First-principles data

B2 CoGa in Pm-3m by r2SCAN -> total magnetic moment per atom 0.00 μ_B/atom
β-Ca$_{2}$SiO$_{4}$ in P2$_{1}$/c by r2SCAN -> bulk modulus B$_{0}$ 109 GPa; vs measured: bulk modulus 103 GPa (powder)
tetragonal AgAlSiSe$_{4}$(1 0 1) slab in I-4 by r²SCAN+rVV10 (remark: may be polar) -> E$_{surf}$ 0.67 J/m2
rhombohedral Pt$_{3}$In$_{4}$ intermetallic in R-3m, neutral In vacancy, In-rich conditions by r2SCAN -> defect formation enthalpy ΔH$_{f}$ 1.49 eV
cubic CuBC$_{4}$N$_{4}$(1 1 0) slab in P-43m by the study of adsorption in HSE06 (starting from r²SCAN's structures) -> HSE06-calculated hydrogen adsorption energy ΔE_H 0.89 eV
NdMg5Sb4 in P-3m1 by r²SCAN+rVV10 -> equilibrium crystal shape (ECS) elongation 1, flatness of the Wulff polyhedron 1.236, largest {hkl} Wulff area fraction 65 %, weighted surface energy of the Wulff shape 0.58 J/m2, formation energy ΔE$_{f}$ for a 5 nm crystallite -0.512 eV atom⁻¹, particle sphericity from the Wulff construction 0.87
2H-MoTe2 in P63/mmc by G0W0 with spin-orbit coupling -> calculated E$_{gap}$ 1.05 eV; vs measured: band gap 1.0 eV (2H)
triclinic BiAs$_{2}$S$_{4}$ in P1 by r²SCAN+rVV10 -> E$_{f}$ -0.18 eV atom⁻¹
monoclinic copper tin arsenide CuSn$_{2}$As$_{3}$(1 1 -1) slab in Cc by r²SCAN+rVV10 -> E$_{surf}$ 0.73 J/m2
scheelite-type SrZnF$_{4}$ by HSE06 -> V/N 14.7 Å3/atom; vs measured: volume 14.42 Å³/atom (diffraction)
tetragonal praseodymium magnesium germanide PrMgGe in P4/nmm by r2SCAN -> shear modulus of elasticity 45 GPa, Young's modulus of elasticity 109 GPa
tetragonal niobium nitride Nb$_{4}$N$_{5}$ in I4/m by r2SCAN -> E$_{f}$ -1.24 eV atom⁻¹
CsCl-type YMg by r2SCAN -> E$_{f}$ -0.11 eV atom⁻¹; vs measured: formation enthalpy -25.2 kJ/mol (powder)
LiAlTe2 in I-42d by r2SCAN -> E$_{f}$ -0.85 eV atom⁻¹
orthorhombic ZnGaGeAs$_{3}$(0 1 1) slab in P222$_{1}$ by r2SCAN -> E$_{surf}$ 0.71 J/m2
Li3MgMnN3 in R-3, neutral N vacancy, N-rich by r2SCAN -> defect formation enthalpy ΔH$_{f}$ 2.86 eV
orthorhombic yttrium tantalum nitride YTa$_{2}$N$_{4}$ in Cmcm, compare: mixture by PBEsol against the same mixture relaxed again -> ΔE vs. competing-phase mixture (PBEsol) -112 meV atom⁻¹
monoclinic magnesium indium ruthenium oxide MgIn$_{3}$Ru$_{4}$O$_{16}$ in P2 by r2SCAN -> shear modulus of elasticity 74 GPa, Young's modulus of elasticity 196 GPa
rhombohedral ScZrMnNi$_{3}$ intermetallic in R3m, (10-11) face by RPBE -> ΔE_H (RPBE) -0.807 eV, RPBE E$_{ad}$(CO) -2.13 eV, H adsorption energy minus CO adsorption energy (RPBE) 1.32 eV
triclinic Al(SO$_{4}$)F in P-1 by r²SCAN+rVV10 -> electron density-of-states effective mass 0.53 m0, DOS effective mass m$_{d}$* for holes 11.35 m0, smallest splitting between the lowest and next conduction bands near the conduction band minimum 1.75 eV, effective electron mass m$_{n}$* in the direction of lowest mass 0.50 m0, electron effective mass in the heaviest direction 0.58 m0, absolute CBM offset between spin channels 0.00 eV
tetragonal LuAg$_{8}$Mg$_{16}$Ga$_{7}$Te$_{32}$(1 0 1) slab in I-42m by r2SCAN -> E$_{surf}$ 0.39 J/m2
orthorhombic Ta$_{2}$Nb intermetallic in Fmmm by r2SCAN -> E$_{f}$ 0.00 eV atom⁻¹
Ni2TiSi in P63/mmc by r2SCAN -> bulk modulus B$_{0}$ 200 GPa
pyroxene-type BiGaO$_{3}$ by HSE06 -> calculated minimum direct energy gap 3.17 eV